| Crystal | Space group | Case | experiment | Functional | Remark | Result |
|---|---|---|---|---|---|---|
| orthorhombic MgTiAg4 | No. 65 | -1.5% uniaxial strain along [100] | - | HSE | - | average volume per atom 17.1 Å³/atom |
| tetragonal Ni2CuAl | No. 123 | - | - | SCAN+rVV10 | - | average volume per atom 10.9 Å³/atom |
| rhombohedral Ti2Se3 | No. 166 | - | - | rVV10 | - | average volume per atom 21.2 Å³/atom |
| trigonal In3AlN3P | No. 156 | - | - | HSE | - | mean density of states in a window of roughly ±0.2 eV centred on EF 0.054 states/eV per atom |
| monoclinic Co4PtNi3 | No. 12 | - | - | MACE-MPA-0 (machine-learned potential) | without LO-TO splitting | maximum zone-center phonon frequency (no LO-TO splitting) 281 cm-1 |
| hexagonal HfCuSn | No. 194 | - | - | LDA | doubtful: it includes the strain energy of another functional's geometry | E_form -0.28 eV per atom |
| CuIn4AlTe8 | P-42m | on the lattice of CuGa4AlTe8 | - | HSE | - | calculated bandgap energy 0.49 eV |
| rhombohedral LuInO3 | No. 161 | on the lattice of LuBiO3 | - | r²SCAN | - | CBM effective mass 0.29 mₑ |
| orthorhombic HfIrAg | No. 63 | - | - | OFR2 | - | E_form -0.52 eV per atom |
| rhombohedral Zn3Hg2STe4 | No. 160 | - | - | PET-OMat-S (machine-learned potential) | - | average volume per atom 30.5 Å³/atom |
| BeZn4Te5 | I-4 | - | - | GGA-PBEsol | - | average volume per atom 26.6 Å³/atom |
| orthorhombic silver antimony disulfide (AgSbS2) | No. 62 | - | AgSbS2 (miargyrite, monoclinic, Cc): band gap = 1.72 eV (powder, diffuse reflectance spectroscopy) | M06-SX | - | calculated bandgap energy 2.32 eV |
| orthorhombic Cu2Ge2SSe3 | No. 65 | - | - | r²SCAN | - | theoretical density 6.119 g cm⁻³; average nearest-neighbor distance 2.567 Å; length of lattice vector a 7.542 Å; unit-cell parameter b 10.33 Å; c-axis length 3.771 Å; mean bond length between the Cu site and its 6 nearest neighbours 2.639 Å |
| rhombohedral ZnRhF6 | No. 148 | - | - | GGA-PBEsol | - | mean density of states in a window of roughly ±0.2 eV centred on EF 0.822 states/eV per atom; degree of spin polarisation around EF -95.44 %; highest spin moment of any atom 0.516 μ_B |
| hexagonal CaRh3Si2 | No. 191 | - | - | PET-MAD-S 1.6 (machine-learned potential) | - | G_VRH 96.39 GPa; E_VRH 239.8 GPa; second-order elastic constant C11 260.2 GPa; second-order elastic constant C12 56.20 GPa; second-order elastic constant C13 117.2 GPa; second-order elastic constant C33 341.3 GPa |
| tetragonal Sn2GeSiO8 | No. 82 | - | - | LDA | - | calculated bandgap energy 1.64 eV |
| trigonal RbMnBiCl6 | No. 149 | - | - | r2SCAN0 | - | calculated bandgap energy 5.72 eV |
| In4AlN4Sb | R3m | +2% biaxial strain in the (0001) plane, other dimensions held | - | r²SCAN | - | mean density of states in a window of roughly ±0.2 eV centred on EF 0.144 states/eV per atom; E_strain 9.524 meV per atom; mean in-plane stress (negative in compression) 4.330 GPa |
| MgCdHg2Se4 | P3m1 | P3m1 order with 10% unlike pairs | - | PET-OMat-S (machine-learned potential) | - | average volume per atom 29.6 Å³/atom |
| tetragonal Mg4Pt3Al | No. 123 | - | - | vdW-DF-cx | - | mean density of states in a window of roughly ±0.2 eV centred on EF 0.316 states/eV per atom |
| SrAg2F8 | I422 | - | - | PET-MAD-S 1.6 (machine-learned potential) | without LO-TO splitting | maximum zone-center phonon frequency (no LO-TO splitting) 576 cm-1 |
| orthorhombic BaCaCdSb2 | No. 36 | +3% uniaxial strain along [100], other dimensions held | - | PET-OMAD-S (machine-learned potential) | - | E_strain 6.804 meV per atom; σ (uniaxial, tension positive) 2.203 GPa |
| trigonal sodium titanium disulfide (NaTiS2) | No. 164 | at 10 GPa | - | HSE | - | mean density of states in a window of roughly ±0.2 eV centred on EF 0.404 states/eV per atom; mean carrier speed at the Fermi energy 4.662 10⁵ m/s |
| triclinic C10H7F2N3O | No. 2 | at 2 GPa | - | MGGAC | - | calculated Eg^dir 3.618 eV |